intermetallic Ru2CoNi (space group Pmmm) was studied in SevenNet-l3i5 (machine-learned potential), where its lowest optical phonon at the zone centre (negative if imaginary) equals 34.31 cm⁻¹.

Within DFT (PBE), a (11-20)-oriented ordered HgSe0.5Te0.5 surface (space group P3m1) (d_slab = 4.6 Å) is found to have a mean distance to the nearest neighbour of 2.653 Å, a distance between the film's outermost nuclei of 2.984 Å and a shortest distance between two atoms of 2.602 Å.

Within DFT-LDA, intermetallic Cu3Sn (space group P63/mmc) is found to have a volume of 13.4 Å³ per atom. Measurements on Cu3Sn (Cmcm) find a volume of 14.29 Å³/atom (293 K, diffraction).

a (11-20)-oriented ordered PbTe0.5S0.5 surface (space group R-3m) (d_slab = 6.5 Å) was studied in DFT (PBE), where its work function equals 4.35 eV.

Within DFT-LDA, BaSrTiSnO6 (space group F-43m) is found to have a formation energy of -3.08 eV per atom.

A sheet of Janus SnSSe (space group P3m1) (2 layers) was studied in HSE06@PBE (remark: doubtful), where its ionization potential equals 6.31 eV.

A sheet of WMoSSe3 (space group Cm) (2 layers) was studied in DFT (PBE) (remark: doubtful), where its mean electron effective mass equals 0.58 electron masses.

Within DFT-LDA, tantalum tungsten oxide (TaWO4) (space group Cmmm) is found to have a computed band gap of 0.00 eV.

Within r2SCAN meta-GGA, a Ga substitutional on Si (site 2 of 2) in 4H-silicon carbide (1 of 16 replaced) (remark: doubtful) is found to have a mean distance from the doped site to its 4 nearest neighbours of 1.993 Å.

Within MACE-MPA-0 (machine-learned potential), a (0001)-oriented intermetallic Li5Sn2 surface (space group R-3m) (d_slab = 19.8 Å) is found to have a surface energy of 0.64 J/m².

a (10-11)-oriented titanium dioxide surface (space group P3221) (d_slab = 7.8 Å) was studied in HSE06 hybrid DFT, where its ionization potential equals 8.97 eV. Measurements on TiO2 (phase not stated) find an ionisation energy of 7.3 eV.

sodium hydride (space group Fm-3m) was studied in r2SCAN meta-GGA, where its mean electronic relative permittivity equals 2.881.

Br substituting for Se (next to 3 W) in WMo3S6Se2 (space group P3m1) (1 in 6) was studied in PBE+D3(BJ), where its substitution energy equals 1.21 eV.

Within HSE06@PBE, a (100)-oriented zirconium germanate surface (space group Cmmm) (d_slab = 9.8 Å) is found to have an electron affinity of 6.49 eV.

Neutral interstitial Zr in ordered Hf0.75Zr0.25O2 (space group I-42m) (supercell of 24 atoms) was studied in DFT (PBEsol), where its largest shift of a host atom equals 0.217 Å.

Within PBE+D3(BJ), a nanosheet of lithium bismuth chloride (LiBiCl4) (space group C2/m) (layer count 1) is found to have a formation energy of -1.32 eV per atom.